Calculated properties

When Ni3Sb (Pmmn) is measured, the volume is 13.02 Å³/atom (diffraction).
Task: estimate the DFT (r2SCAN) result for Ni₃Sb in I4/mmm (non-spin-polarized).
Answer: average volume per atom 13 Å^3/atom

Task: estimate the DFT (r2SCAN) result for Fe₃Ba₈N₈ in C2/m.
Answer: mass density 5.43 g/cm3, energy relative to the most stable decomposition products 38 meV/atom, atomization energy per atom 4.30 eV atom⁻¹ and density of states at the Fermi level 0.17 per eV per atom